Calculations on Ta3VO10 in Amm2 with PBE+U (remark: doubtful) yield an effective mass of electrons of 1.33 m₀.

Experiment gives unstrained NaCl (Fm-3m) a band gap of 8.5 eV. Calculations on NaCl (with the lattice vectors of AgCl) with GW (G0W0@PBEsol) yield a theoretical Eg^dir of 8.402 eV.

Calculations on orthorhombic AlB₃N₄ in Imm2 (at p = 8 GPa) with PBE+D3(BJ) (remark: doubtful) yield an orientationally averaged effective hole mass (harmonic average) of 1.157 m₀.

With MACE-MPA-0 (machine-learned potential), we obtain for In3PSb2 in Fmm2 (remark: doubtful: the cell's symmetry or starting geometry may have kept it from a lower structure) an energy relative to the I4/mmm ordering of 0.001 meV/atom.

Calculations on tetragonal AgZrGe in I4/mmm with GGA-PBEsol yield a near-Fermi-level density of states (DOS, window half-width ≈ 0.2 eV) of 0.285 states/eV per atom.

With r²SCAN, we obtain for hexagonal AgScO₂ in P6₃/mmc a static dielectric constant ε0 of 12.2.

Calculations on cubic ordered Sc₀.₂₅In₀.₇₅N in Pm3̄m with GGA-PBEsol yield a crystal density of 7.532 g cm⁻³, an avg. NN distance rNN of 2.307 angstrom, a lattice constant a of 4.614 angstrom and a mean In-site bond distance (CN = 6) of 2.307 angstrom.

As measured, ScLaO3 (Pnma) at ambient pressure has a volume of 13.31 Å³/atom (diffraction). With SevenNet-0+D3(BJ) (machine-learned potential), we obtain for tetragonal ScLaO₃ in I4/mcm (at p = 5 GPa) an atomic volume of 12.7 Å³ per atom.

Calculations on hexagonal K₂Te in P6₃/mmc with r2SCAN+rVV10 yield a theoretical band-gap energy of 2.08 eV.

With SevenNet-l3i5 (machine-learned potential), we obtain for trigonal Nb₅Ta₂TiC₄ in P3m1 (remark: without LO-TO splitting) a highest-frequency Γ mode without LO–TO splitting of 645 cm^-1.

With MACE-MPA-0 (machine-learned potential), we obtain for CsCl-type RhFe a longitudinal wave velocity of the polycrystalline aggregate of 5.377 km/s, a polycrystalline transverse sound velocity of 2.492 km/s and a Debye temperature from elastic wave velocities of 349.1 K.

Calculations on MgCd2S2Se in P3m1 (-2.4% biaxial strain in the (11-20) plane) with GW (G0W0@PBE) yield a theoretical Eg^dir of 1.955 eV.